DFT results

We ran DFT (r2SCAN) on Pb3Hg3SeTe5 (Pmm2) (on the lattice of Cd3Hg3SeTe5) and found that its calculated min. direct gap is 0.831 eV.
We ran hybrid DFT (HSE06) on zinc-blende AlP (F-43m) (-1% uniaxial strain along [110]) and found that its calculated min. direct gap is 4.168 eV. When unstrained AlP (F-43m) is measured, the smallest direct gap is 3.62 eV (experimental value from Madelung's handbook).
We ran DFT-PBEsol on HfN6TaZr4 (No. 156) and found that its min. optical phonon freq. at Γ (imag. as negative) is 67.78 cm-1, its phonon resistivity ρph perpendicular to c at room temperature is 56.36 μΩ-cm, its c-axis electron-phonon resistivity at room temperature is 14.73 μΩ-cm, its EPC constant λ is 0.456 and its conduction-electron mean free path at room temperature is 6.275 nm.
We ran hybrid DFT (HSE06) on AcAgOS (No. 129) and found that its min. optical phonon freq. at Γ (imag. as negative) is 39.32 cm-1.